Simulation summary

PBEsol+DMFT predicts that TiCrP (P-62m) (+0.8% biaxial strain in the (0001) plane) has a calculated band gap of 0.00 eV.

r²SCAN+D3(BJ) gives C$_6$H$_{18}$BGaO (#14) (at 1 GPa) an average electron effective mass of 0.88 m0.

Experiment gives CuSbS2 (Pnma) a volume of 20.70 Å³/atom (diffraction). MACE-MPA-0+D3(BJ) (machine-learned potential) gives chalcostibite CuSbS2 (Pnma) an atomic volume of 20.2 Å3/atom.

r²SCAN+SOC gives LuZr$_4$In (#65) a formation energy from the elements of -0.18 eV per atom.

MACE-MPA-0 (machine-learned potential) predicts that Au$_3$Cu$_7$ (#12) ([100] axis strained uniaxially by +2.4%) has an E(ε) − E(0) of 2.404 meV/atom and an axial stress under uniaxial loading (tensile positive) of 2.215 GPa.

r²SCAN gives MgTa3Fe8 (R3m) a net magnetic moment μ of 1.26 Bohr magnetons per atom.

MACE-MPA-0 (machine-learned potential) gives Co2FeAl4 (I4mm) a formation energy from the elements of -0.28 eV per atom.

PET-MAD-S 1.6 (machine-learned potential) gives Ag$_2$SiTe$_3$ (#8) (under +2.25% shear between [100] and [010]) an E(ε) − E(0) of 0.244 meV/atom and a tangential stress of 0.128 GPa.